Calculated properties

GeSnO₄ (P4̄m2)
functional: MACE-MPA-0 (machine-learned potential)
volume per atom: 11.1 Å³/atom

NiRuHf₂ (I4/mmm)
functional: PET-OMat-S (machine-learned potential)
volume per atom: 16.6 Å³/atom

CdSc₃C (Pm3̄m)
functional: GGA-PBE
volume per atom: 19.1 Å³/atom

VNbO4 (Cmmm), -1% biaxial strain in the (010) plane
functional: GGA-PBEsol
volume per atom: 10.6 Å³/atom

HfZrNbN3 (P3m1), +1.5% uniaxial strain along [0001]
functional: GGA-PBE
volume per atom: 11.6 Å³/atom

BaPr2FeTe5 (I4/mcm)
functional: GGA-PBE
volume per atom: 32.5 Å³/atom

Ga₂InScO₆ (P3̄m1), -3% biaxial strain parallel to (101̄0)
functional: MACE-MPA-0+D3(BJ) (machine-learned potential)
volume per atom: 11.1 Å³/atom

WMo2VS8 (Pm)
functional: PBE+D3(BJ)
volume per atom: 17.1 Å³/atom

Al₂Ga₃Sb₅ (R3m), at p = 1.5 GPa
functional: PET-OMat-S+D3(BJ) (machine-learned potential)
volume per atom: 28.2 Å³/atom

Ga₄Pd₄ZrSr (P4mm), -4.5% biaxial strain parallel to (001)
functional: GGA-PBE
volume per atom: 18.4 Å³/atom

Sm3FeGaS7 (P63)
functional: GGA-PBE
volume per atom: 21.4 Å³/atom
expt.: volume 21.08 Å³/atom (293 K, diffraction)

KTlI2 (P4/mmm)
functional: MACE-MPA-0 (machine-learned potential)
volume per atom: 40.3 Å³/atom

MoSeS (P3̄m1), +2.4% biaxial strain parallel to (0001)
functional: PBE+D3(BJ)
volume per atom: 19.2 Å³/atom

SnSi₃ (P3m1)
functional: r²SCAN
volume per atom: 23.5 Å³/atom

Ge4SiC3 (P3m1)
functional: GGA-PBE
volume per atom: 14.8 Å³/atom

cubic K₂TeCl₆
functional: r²SCAN
volume per atom: 29.3 Å³/atom
expt.: volume 28.96 Å³/atom (diffraction)

Rh₂CuN₂Cl₂ (R3m), +2.25% biaxial strain parallel to (112̄0)
functional: GGA-PBEsol
volume per atom: 14.0 Å³/atom

Sr2Ca2Fe4Ge3 (Cmcm)
functional: GGA-PBE
volume per atom: 21.6 Å³/atom

HfPd6Ge3Si3 (P-6m2)
functional: PET-OMat-S (machine-learned potential)
volume per atom: 16.2 Å³/atom

SnMg₄SiO₈ (C2/m)
functional: GGA-PBEsol
volume per atom: 10.6 Å³/atom

PdBi (P6₃/mmc)
functional: GGA-PBE
volume per atom: 23.3 Å³/atom
expt.: volume 22.04 Å³/atom (diffraction)

NiPtCoFe (Pmmm), at p = 1.5 GPa
functional: GGA-PBE
volume per atom: 12.3 Å³/atom

HfN (F-43m)
functional: GGA-PBEsol
volume per atom: 14.4 Å³/atom
expt.: HfN (Fm-3m): volume 11.53 Å³/atom (diffraction)

LiSbTi₂S₆ (R3), +0.75% uniaxial strain parallel to [0001]
functional: GGA-PBE
volume per atom: 20.4 Å³/atom

In₂PAs (P4̄m2)
functional: r²SCAN+D3(BJ)
volume per atom: 26.7 Å³/atom

FeCo2Pt (Pmm2), +1.6% uniaxial strain along [010]
functional: PET-OMat-S (machine-learned potential)
volume per atom: 12.5 Å³/atom

W3Nb3Co7 (R3m)
functional: GGA-PBEsol
volume per atom: 12.8 Å³/atom

PdCuAgCo (P3m1), +2.4% biaxial strain parallel to (0001)
functional: EAM (force field)
volume per atom: 16.0 Å³/atom

MnRb₂Se₂ (Ibam)
functional: GGA-PBE
volume per atom: 34.3 Å³/atom
expt.: volume 33.13 Å³/atom (diffraction)

SnNi₅Nd (P6₃/mmc)
functional: GGA-PBE
volume per atom: 14.7 Å³/atom

Pd₅La (P6/mmm), -3% biaxial strain parallel to (0001)
functional: PET-MAD-S 1.6 (machine-learned potential)
volume per atom: 17.8 Å³/atom
expt.: unstrained Pd5La (P6/mmm): volume 17.97 Å³/atom (diffraction)

FeCoB2 (P21/m)
functional: GGA-PBE
volume per atom: 7.9 Å³/atom